- Mn5Si3-type Y₅Si₃, (10-12) surface: DFT-r2SCAN E_vac − E_F 3.39 eV [measured: Y5Si3 (P63/mcm): work function = 3.5 eV]
- MgZr5Ru6 [P-3m1], (11-20) surface: DFT-r2SCAN E_vac − E_F 4.18 eV
- hexagonal niobium disilicide, (10-11) surface: DFT-r2SCAN E_vac − E_F 4.68 eV [measured: NbSi2 (P6222): work function = 4.34 eV]
- Y₄NiS₃ [P2/c, no. 13], (121) surface, no spin: DFT-r2SCAN E_vac − E_F 2.97 eV
- ZrFe₃Si₂ [P6/mmm, no. 191], (10-11) surface: DFT-r2SCAN E_vac − E_F 4.38 eV
- CaNi₅Si₂ [Immm, no. 71], (121) surface, no spin: DFT-r2SCAN E_vac − E_F 4.23 eV
- YMn2Ge2 [I4/mmm], (001) surface: DFT-r2SCAN E_vac − E_F 3.13 eV
- Ra₂Ge [Fm-3m, no. 225], (211) surface: DFT-r2SCAN E_vac − E_F 2.26 eV